DFT results

formula & symmetry & case & functional & mean atomic volume [A^3/atom] & measured \\
\hline
YInSe3 & Cm & - & PET-OMat-S+D3(BJ) (machine-learned potential) & 28.4 & - \\
MgWO4 & P21/c & - & GAM & 27.1 & MgWO4 (P2/c): volume = 10.98 Å³/atom (diffraction) \\
LaAgMg₃In₂ & P4̄m2, No. 115 & - & PET-OMAD-S (machine-learned potential) & 24.4 & - \\
PdNiO₂ & R3̄m, No. 166 & (0001) biaxial strain, ε = +0.5% & r2SCAN+SOC & 10.6 & - \\
TaCu₂ & Immm, No. 71 & - & PET-OMAD-S (machine-learned potential) & 13.5 & - \\
AgGaBr₂I₂ & P1, No. 1 & - & DFT (r2SCAN) & 37.7 & - \\
ScCoZn & Imma, No. 74 & - & hybrid DFT (HSE06) & 14.8 & - \\
Rb4KH5 & R-3m & - & SCAN+rVV10 & 25.4 & - \\
Li₂BaCaSb₂ & P3̄m1, No. 164 & - & DFT (r2SCAN) & 28.0 & - \\
NaCl-type YAs & - & - & DFT-PBEsol & 23.8 & volume = 24.21 Å³/atom (diffraction) \\
ZrTiS₄ & P3̄m1, No. 164 & - & rev-vdW-DF2 & 20.7 & - \\
MgRh2NiC & P4/mmm & -0.8% biaxial strain in the (110) plane & DFT-PBEsol & 12.0 & - \\
Sn2SiN4 & P21/m & - & PET-MAD-S 1.6 (machine-learned potential) & 14.5 & - \\
CuAuAgIn₂ & P3m1, No. 156 & - & DFT (r2SCAN) & 19.5 & - \\
SiGe & R3̄m, No. 166 & (112̄0) biaxial strain, ε = +2% & WC & 22.4 & - \\
CsRbAuI & F4̄3m, No. 216 & - & DFT-PBEsol & 39.7 & - \\
ScTaP₂ & P4/mmm, No. 123 & - & DFT (r2SCAN) & 17.0 & - \\
ZnSiAs₂ & Pna2₁, No. 33 & - & DFT-PBEsol & 21.3 & - \\
cubic ReO₃ & Pm3̄m, No. 221 & - & MS-B86bl & 13.5 & volume = 13.02 Å³/atom (diffraction) \\
Mn₂AlGe & I4mm, No. 107 & ε_[110] = +2%, uniaxial & hybrid DFT (HSE06) & 13.3 & - \\
Pb₅C₄Ge & Cm, No. 8 & - & DFT (LDA) & 19.1 & - \\
NiSnSb & F4̄3m, No. 216 & - & DFT (r2SCAN) & 20.9 & - \\
Ir₂CuAl₄ & R3̄m, No. 166 & - & PET-OMAD-S (machine-learned potential) & 14.6 & - \\
Ba₃PdO₄ & I4/mmm, No. 139 & - & DFT (r2SCAN) & 18.1 & - \\